Simulation summary

| Formula | Symmetry | System | experiment | Theory | Remark | Result |
|---|---|---|---|---|---|---|
| BaCaHf2O6 | I-42m | - | - | r²SCAN+rVV10 | - | electron effective mass 0.83 mₑ |
| perovskite CaHfO3 | - | - | - | LDA | - | atomic volume 12.2 Å^3/atom |
| NaCd4P3 | R-3m | - | - | LDA | - | E_f -0.14 eV atom⁻¹ |
| Se2MoO9 | P-3m1 | - | - | PET-OMat-S (machine-learned potential) | - | frequency of the lowest Γ-point optical mode (negative values denote imaginary frequencies) -216.7 cm-1 |
| CdMnSe2 | P3m1 | - | - | PBEsol | - | atomic volume 26.3 Å^3/atom |
| YSc3InN5 | R3m | - | - | SevenNet-0 (machine-learned potential) | - | atomic volume 12.4 Å^3/atom |
| MgCdZn2O4 | Pm | biaxially strained by +2% in the (100) plane | - | PBE | - | atomic volume 13.4 Å^3/atom |
| IrPt7Si8 | Pm | biaxially strained by +1.5% in the (100) plane | - | MACE-MPA-0 (machine-learned potential) | - | strain energy E_s 6.925 meV atom⁻¹; average in-plane stress (σ_xx + σ_yy)/2 (tensile > 0) 4.785 GPa |
| Nb2O5 | I4/mmm | - | Nb2O5 (α): electron mass = 4 m_e (oxygen-deficient, n-type, Seebeck effect) | PBEsol | - | electron effective mass 0.37 mₑ |
| Zr3SiO8 | Amm2 | constrained to the Zr3TiO8 lattice | - | PBEsol | doubtful | electron effective mass 1.15 mₑ |
| InScO3 | P63/mmc | biaxially strained by -0.75% in the (0001) plane | - | PBEsol | - | electron effective mass 0.30 mₑ |
| gamma′-Fe4C | Pm-3m | - | - | MACE-MPA-0 (machine-learned potential) | without LO-TO splitting | maximum zone-center phonon frequency (no LO-TO splitting) 641 cm-1 |
| CO2 | P6422 | - | CO2 (Pa-3): volume = 14.82 Å³/atom (150 K, diffraction) | LDA | - | atomic volume 7.9 Å^3/atom |
| Cd4SSeTe2 | Cm | - | - | PBEsol | - | atomic volume 30.2 Å^3/atom |
| AgAlSSe | R3m | +3% biaxial strain in the (0001) plane | - | r²SCAN+D3(BJ) | - | atomic volume 23.7 Å^3/atom |
| Cu3Se2Te | P3m1 | biaxially strained by +1% in the (0001) plane | - | PBEsol | doubtful | lattice strain perpendicular to the (0001) planes -0.601 % |
| Ta2W3C2N3 | P3m1 | under biaxial strain of +1% in the (0001) plane, other dimensions fixed | - | PBEsol | - | density of states N(E) averaged over approximately E_F ± 0.2 eV 0.172 states/eV per atom; strain energy E_s 5.700 meV atom⁻¹; average in-plane stress (σ_xx + σ_yy)/2 (tensile > 0) 8.833 GPa |
| Co | Fm-3m | - | C12 = 160 GPa (298 K), C44 = 92 GPa (298 K); Co (cubic close-packed (fcc), nanocrystalline, Fm-3m): ordered moment = 1.8 μB (film, 21.6 nm, for Co, 300 K, SQUID magnetometry) | PBEsol | - | elastic stiffness coefficient c12 195.4 GPa; elastic stiffness coefficient c44 163.0 GPa; max. atomic spin moment m_s 1.634 Bohr magnetons |
| L12 Pt3Ga | Pm-3m | +1.5% strain applied along the [111] axis | - | WC | - | density of states N(E) averaged over approximately E_F ± 0.2 eV 0.650 states/eV per atom; ⟨v_F⟩ 3.484 10⁵ m/s |
| PbZrO3 | P4mm | biaxially strained by +3.6% in the (100) plane | - | r2SCAN | - | electron effective mass 0.35 mₑ |
| rhombohedral BaTiO3 | R3m | - | BaTiO3 (P4mm): formation enthalpy = -1660 kJ/mol, or -3.441 eV/atom (298 K, Barin's thermochemical tables) | r2SCAN | - | E_f -3.46 eV atom⁻¹ |
| Mg4SSeTe2 | P3m1 | - | - | mBJ | - | electron effective mass 0.30 mₑ |
| Al4PAs3 | Pmm2 | +3% biaxial strain in the (001) plane, other dimensions held | - | PBEsol | without LO-TO splitting | maximum zone-center phonon frequency (no LO-TO splitting) 382 cm-1 |
| NaSbSeTe | - | two-dimensional crystal, uniaxial strain of +1.2% parallel to the shortest primitive vector | - | PBEsol | - | strain energy E_s 0.650 meV atom⁻¹; σ_2D (uniaxial, tensile positive) 0.850 N/m |